V8Rh [I4/mmm], uniaxially strained by +2.4% along [001]; PET-OMat-S (machine-learned potential) (remark: without LO-TO splitting); highest zone-center phonon frequency: 311 cm-1
BaMgLa2O5 [Immm]; hybrid DFT (HSE06); calculated smallest direct gap: 4.272 eV
MoPt2-type WPt2; EAM (force field) (remark: without LO-TO splitting); highest zone-center phonon frequency: 135 cm-1
Zr3In2Al [P4/mmm]; DFT-PBEsol; formation energy: -0.41 eV/atom
LaNi2P2 [I4/mmm]; DFT-PBEsol; density: 7.089 g/cm³; mean distance to the nearest neighbour: 2.439 Å; lattice constant a: 3.961 Å; lattice constant c: 9.502 Å; mean distance from the La site to its 16 nearest neighbours: 3.078 Å; vs experiment: a = 4.014, c = 9.647 Å (room-temperature powder XRD)
Y4NbV3Si4 [I-42m], lattice parameters set to Sc4NbV3Si4 values; SevenNet-l3i5 (machine-learned potential) (remark: without LO-TO splitting); highest zone-center phonon frequency: 388 cm-1
Mg3HgTe4 [Pm]; DFT (r2SCAN); volume: 34.2 Å³/atom
La2Pd2Sn [Immm]; DFT-PBEsol; volume: 23.5 Å³/atom
CdSiGeO5 [C2/c]; DFT-PBEsol; static dielectric constant: 12.2
MgAg2Al2 [C2/m], +2.4% (001) biaxial strain; DFT-PBEsol; lowest optical phonon at the zone centre (negative if imaginary): 67.81 cm⁻¹
KTaN2 [I-42d]; DFT-PBEsol; elastic constant C13: 40.72 GPa; elastic constant C33: 77.52 GPa; elastic constant C44: 26.96 GPa; Poisson's ratio (Hill average): 0.285; longitudinal speed of sound in a polycrystal: 4.096 km/s; transverse speed of sound in a polycrystal: 2.247 km/s
SrSnWO6 [P312]; DFT (r2SCAN); calculated smallest direct gap: 3.183 eV
BiGaSe2Te [P21/m], at 3 GPa; HSE12s; calculated smallest direct gap: 0.727 eV
Ti3Ir2CuGa2Al [Amm2]; HISS; calculated band gap: 0.00 eV
Ba3OSe2 [P-3m1]; MACE-MPA-0 (machine-learned potential); bulk modulus: 39 GPa
YMn2GeSi [I4mm]; PET-OMat-S (machine-learned potential); volume: 16.2 Å³/atom
Heusler Co2FeSi, +0.75% (001) biaxial strain; WC; net magnetic moment: 1.31 μB/atom; vs experiment: unstrained Co2FeSi (L2_1 Heusler, Fm-3m): saturation moment per atom = 1.492 μB (5 K, SQUID magnetometry)
ThSi2-type YSi2 [I41/amd], +1% biaxial strain in the (001) plane; PET-OMat-S (machine-learned potential); energy relative to the unstrained cell: 0.953 meV/atom; mean in-plane stress, positive in tension: 0.715 GPa
Hg2ZnSeTe2 [Imm2]; hybrid DFT (HSE06); calculated band gap: 0.36 eV
Ba2Mg4Se5S [C2]; GW (G0W0@r2SCAN); calculated band gap: 2.99 eV
GeAsSe [Pnna], +3% equibiaxial strain in (001), other strain components zero; PET-MAD-S 1.6+D3(BJ) (machine-learned potential); energy relative to the unstrained cell: 13.51 meV/atom; mean in-plane stress, positive in tension: 2.652 GPa
AgZn2AlO4 [I-42m]; DFT (LDA); calculated band gap: 0.35 eV
SrAg2GaSn [Imm2]; DFT (r2SCAN); bulk modulus: 58 GPa
AlInSSe2 [Cc]; DFT (LDA); formation energy: -0.75 eV/atom
In3Al5P6Sb2 [R3m]; DFT-PBEsol; formation energy: -0.27 eV/atom
Hg2SnGeAs4 [I-4]; DFT (r2SCAN); volume: 26.9 Å³/atom
GaB3P2Sb2 [Cmm2]; DFT (r2SCAN); bulk modulus: 106 GPa
MgCuP [F-43m]; DFT-PBEsol; volume: 16.0 Å³/atom
Zn5NiO6 [C2/m], shear strain of +3% between the [100] and [010] directions; PET-OMat-S (machine-learned potential); energy relative to the unstrained cell: 1.863 meV/atom; shear stress: 2.013 GPa
K2SrCdCl6 [Fm-3m]; DFT-PBEsol; calculated band gap: 4.15 eV
V2S5 [C2/c]; vdW-DF2 (remark: doubtful: it includes the strain energy of another functional's geometry); formation energy: -0.95 eV/atom
Ti2ZnPb [P4/mmm]; r2SCAN+rVV10; calculated band gap: 0.00 eV